With BLYP, we obtain for ErPdSb (F-43m) a polycrystalline shear modulus G of 36.6 GPa, an isotropic Young's modulus of 95.1 GPa, a Poisson coefficient ν in the isotropic approximation of 0.298, a C11 of 119 GPa, a C12 of 58.5 GPa and a C13 of 58.5 GPa. In experiments on it, the Young's modulus is 123 GPa (half-Heusler, polycrystal, PEM).

With LAK, we obtain for C (Fd-3m) a polycrystalline shear modulus G of 561 GPa, an isotropic Young's modulus of 1179 GPa, a Poisson coefficient ν in the isotropic approximation of 0.0510, a C11 of 1117 GPa, a C12 of 97.6 GPa and a C13 of 97.6 GPa. Experimentally, it has a shear modulus of 533.4 GPa (diamond), a Young's modulus of 1200 GPa (diamond, natural diamond), a Poisson's ratio of 0.07 (diamond, CVD), a C11 of 1076 GPa (diamond, single crystal, 293 K, ultrasonic) and a C12 of 125 GPa (diamond, single crystal, 298 K, adiabatic).

With r2SCAN+D3, we obtain for Ag2MoI4O14 (C2/c) a calculated Eg^dir of 2.22 eV.

With r2SCAN0, we obtain for PbCuAsS3 (Pmn21) a calculated Eg^dir of 2.61 eV. When it is measured, the band gap is 1.33 eV (295 K).

Calculations on cubic BaZrO3 (Pm-3m) with r2SCAN+rVV10 yield a cell parameter a of 4.193 angstrom. Experiment gives it a = 4.19 Å.

Calculations on Fe3Al2Si4 (Cmcm) with MS2 yield an atomic volume of 12.2 A^3/atom. Measurements on Fe3Al2Si4 (Cmcm) find a volume of 12.81 Å³/atom (293 K, diffraction).

Calculations on H-phase Ti2AlN with LDA yield a C33 of 312 GPa, a C44 of 139 GPa and a C66 of 132 GPa.

Calculations on K2Hg3Sn2S8 (Aea2) with vdW-DF-cx yield a formation energy of -0.55 eV/atom.

With RPBE, we obtain for NiTa2O6 (P42/mnm) (remark: in its own antiferromagnetic order) a total magnetic moment per atom of 0.00 μB/atom.

Calculations on spinel LiTi2O4 with vdW-DF-cx yield a P-wave velocity of 7.81 km/s, a shear-wave speed of 4.26 km/s and a TD of 642 K. In experiments on it, the Debye temperature is 685 K (spinel, 10 K, calorimetric, specific heat T^3 term).

Calculations on CeSi (Pnma) with BLYP yield an atomic volume of 25.0 A^3/atom. Experiment gives it a volume of 24.42 Å³/atom (diffraction).

With r2SCAN0, we obtain for CoSb3 (Im-3) a calculated Eg^dir of 1.57 eV. As measured, it has a band gap of 0.03 eV (skutterudite, ultraviolet photoemission spectroscopy).

With G0W0 and the Bethe-Salpeter equation, for the lowest exciton, which may be dark or indirect, we obtain for Cs2Hg3I8 (Cm) (on the r2SCAN+rVV10 structure) a calculated optical bandgap (Eg^opt) of 3.00 eV.

With BEEF-vdW, we obtain for AlVTe2O8 (P21/c) a calculated Eg of 2.83 eV. Experiment gives AlVTe2O8 (P21/c) a band gap of 2.9 eV (UV-vis diffuse reflectance).

With r2SCAN+D3, we obtain for B4C (Cm) a cell parameter a of 8.728 angstrom, a lattice parameter b of 5.579 angstrom, a lattice constant c of 5.030 angstrom and a ∠(a, c) of 118.77 °.

Calculations on cattierite (CoS2) with BLYP yield an atomic volume of 15.1 A^3/atom. In experiments on CoS2 (Pa-3), the volume is 14.16 Å³/atom (295 K, diffraction).